Crystal, Space group, Functional, Remark, Net moment [μB/atom], measured
potassium blue bronze (K3Mo10O30), -, BLYP, -, 0.00, -
copper cobalt tin sulfide (Cu2CoSnS4), I-42m, RPBE, in its own antiferromagnetic order, 0.00, -
CeRu2Si2, I4/mmm, B3LYP, -, 0.20, -
Th7Rh3, P6_3mc, HSE06, -, 0.00, -
ytterbium hexaboride (YbB6), Pm-3m, revPBE, -, 0.00, -
C15 HfCo2, Fd-3m, revPBE, -, 0.47, -
"manganese(II,III) oxide (Mn3O4)", I4_1/amd, HSE06+D3, D3 may have made this false; in its own antiferromagnetic order, 0.00, "saturation moment per atom = 0.264 μB (body-centred tetragonal, 0 K)"
rocksalt europium sulfide, -, HSE06+D3, -, 3.50, saturation moment per atom = 3.4 μB (extrapolated to 0 K)
double perovskite barium nickel tungstate, -, AM05, in its own antiferromagnetic order, 0.00, -
dolerophanite (copper oxysulfate), -, B3LYP, in its own antiferromagnetic order, 0.00, "CuS0.5O2.5 (alloy, C2/m): saturation moment per atom = 0.0575 μB (along b, 1.5 K, neutron diffraction)"
V6O13, C2/m, B3LYP, -, 0.21, -
MoI2, Cmce, HSE06+D3, -, 0.00, -
Rh2VSn, I4/mmm, SCAN, in its own antiferromagnetic order, 0.00, -
ferberite (iron tungstate), -, AM05, in its own antiferromagnetic order, 0.00, -
szomolnokite (FeSO4·H2O), C2/c, r2SCANh, in its own antiferromagnetic order, 0.00, -
tetragonal cesium superoxide, I4/mmm, r2SCAN, -, 0.01, -
KOs2O6, Fd-3m, BEEF-vdW, -, 0.00, -
K2EuGeSe5, P2_1/c, AM05, in its own antiferromagnetic order, 0.00, -
rutile MnF2, P42/mnm, HSE06, in its own antiferromagnetic order, 0.00, -
Tl-2212 (Tl2Ba2CaCu2O8), I4/mmm, BLYP, -, 0.00, -
AuCu3-type TmPt3, -, optB88-vdW, 4f moments left out, 0.00, -
cadmium ferrite (CdFe2O4), -, PBE0, in its own antiferromagnetic order, 0.00, -
helvine (Be3Mn4Si3O12S), -, PBE+U, in its own antiferromagnetic order, 0.00, -
Ti2AlC MAX phase, P63/mmc, OFR2, -, 0.00, -
KEuPSe4, P2_1/m, LDA, in its own antiferromagnetic order, 0.00, -
chromium(II) orthosilicate (Cr2SiO4), Fddd, B3LYP, in its own antiferromagnetic order, 0.00, -
Mn2Mo3O8, P63mc, revTPSS, -, 0.00, -
nickel sulfate (NiSO4), Cmcm, AM05, in its own antiferromagnetic order, 0.00, -
tungsten ditelluride (WTe2), Pmn2_1, B3LYP, it relaxed far from the starting structure, 0.00, -
312 MAX phase Ti3GeC2, -, rVV10, -, 0.00, -
trimanganese silicide (Mn3Si), Fm-3m, r2SCAN+D3, -, 0.25, -
B2 HfRu, Pm-3m, revPBE, -, 0.00, -